Computed values

| Crystal | Symmetry | Case | Functional | Calculated E_gap [eV] | measured |
|---|---|---|---|---|---|
| tetragonal ordered Hf₀.₇₅Zr₀.₂₅O₂ | P4̄m2 | -2.4% isotropic strain within the (001) plane | PBE0@PBE | 7.19 | - |
| rutile hafnium oxide | - | +3.6% isotropic strain within the (001) plane | GW (G0W0@PBE) | 5.35 | unstrained HfO2 (monoclinic, P21/c): band gap = 5.7 eV |
| TiVO4 | I-4m2 | started as F222 | HSE03 | 0.00 | - |
| NaCrTeS4 | P2/m | -1.5% uniaxial strain along [010] | PBE | 0.60 | - |
| α-sodium aluminate | - | using the CuAlO₂ cell parameters | PBE | 2.19 | - |
| rhombohedral As1 Cd1 P1 Sn1 | R3m | [0001] axis strained uniaxially by -2.4% | LAK | 0.00 | - |
| tetragonal barium calcium tungstate (Ba₂CaWO₆) | I4/m | -1.5% isotropic strain within the (110) plane | LDA | 2.73 | unstrained Ba2CaWO6 (I4/m): optical gap = 3.6 eV (at room temperature, from the onset of optical absorption) |
| NiSi2 | Fm-3m | +1.2% biaxial strain in the (001) plane | r2SCAN | 0.00 | - |
| monoclinic Co1 Pd1 Si2 | P2₁ | +2.4% strain along [100], no Poisson relaxation | PW91 | 0.00 | - |
| tetragonal cesium lead iodide (CsPbI₃) | I4/mcm | +3.6% strain along [100], no Poisson relaxation | HSE06@PBE | 1.95 | - |
| orthorhombic Mo1 Si6 W2 | C222 | +3% isotropic strain within the (001) plane | HSE06 | 0.31 | - |
| tetragonal ordered BaZr₀.₅Ti₀.₅O₃ | P4/mmm | -1% isotropic strain within the (110) plane | PBE | 1.77 | unstrained BaZr0.5Ti0.5O3 (alloy, Pm-3m): band gap = 3.3 eV (diffuse reflectance) |
| hexagonal In1 Mo3 Se3 | P6₃/m | -3% isotropic strain within the (0001) plane | PBEsol | 0.00 | unstrained In1 Mo3 Se3 (P63/m): band gap = 0 eV (a metal, no gap) |
| layered LiTiO₂ | - | - | r2SCAN | 0.00 | - |
| tetragonal Hf1 O6 Pb2 Sn1 | P4mm | 10 GPa | mBJ | 3.59 | - |
| hexagonal Mo1 S1 Se1 | P6̄m2 | - | LDA | 0.70 | Mo1 S1 Se1 (P3m1): optical gap = 1.78 eV (film, 1 layer, 0 K, photoluminescence of the neutral exciton) |